Crystal; Symmetry; Case; expt.; Theory; Remark; Result
Fe2CoNi(110) surface; Pmmm, No. 47; 4.0 Å film; -; DFT (r2SCAN); -; "density of electronic states g(E) within roughly 0.2 eV on either side of the Fermi level 0.739 states/eV per atom; DOS spin polarization near EF -65.07 %; highest spin magnetic moment among all atomic sites 3.063 μ_B"
CdZnTe2; P1, No. 1; manganese dopant on a zinc site (site 3 of 4), 1 in 8; -; CAM-B3LYP; -; "computed maximum gap around the Fermi energy 4.163 eV; computed energy gap between occupied and unoccupied states 4.163 eV; net magnetic moment of the simulation cell (spin only) 5 μ_B; highest spin magnetic moment among all atomic sites 4.593 μ_B"
HfCoSi; Pnma, No. 62; -; -; r²SCAN+SOC; -; density of electronic states g(E) within roughly 0.4 eV on either side of the Fermi level 0.641 states/eV per atom
LaAsP(010) surface; P21/c, No. 14; 13.4 Å film; -; HSEsol+SOC; doubtful; E_vac − EF 3.48 eV
Cs2CdGeO4; I-4, No. 82; -; -; DFT (PBEsol); -; enthalpy of formation -1.59 eV per atom
Sn6Ge14As; Cm, No. 8; middle pair; -; DFT (PBEsol); doubtful; defect pairing energy (negative when pairing is favourable) 0.372 eV
TaNb2WCo8; P3m1, No. 156; -; -; DFT (PBEsol); -; density of electronic states g(E) within roughly 0.4 eV on either side of the Fermi level 1.481 states/eV per atom
Au2Ag3; Immm, No. 71; -; -; MACE-MPA-0 (machine-learned potential); without LO-TO splitting; highest optical phonon frequency at Γ 134 cm^-1
MgSc2O(11-20) surface; R3m, No. 160; 8.0 Å film; -; r²SCAN+D3(BJ); -; E_vac − EF 3.26 eV
Mg2Cd2S3Se; P3m1, No. 156; mercury dopant on a cadmium site (next to 1 S and 3 Se), 1 in 8; -; hybrid DFT (HSE06); doubtful: it includes the strain energy of another functional's geometry; energy of substitution 0.97 eV
Sc3RuCo2Sn3; P-62m; (10-10) surface, 12.8 Å film; -; DFT (PBEsol); -; computed bandgap 0.00 eV
chalcopyrite CuInSe2; -; -; volume = 24.30 Å³/atom (293 K, diffraction); PET-OMat-S (machine-learned potential); -; average volume per atom 25.4 Å^3/atom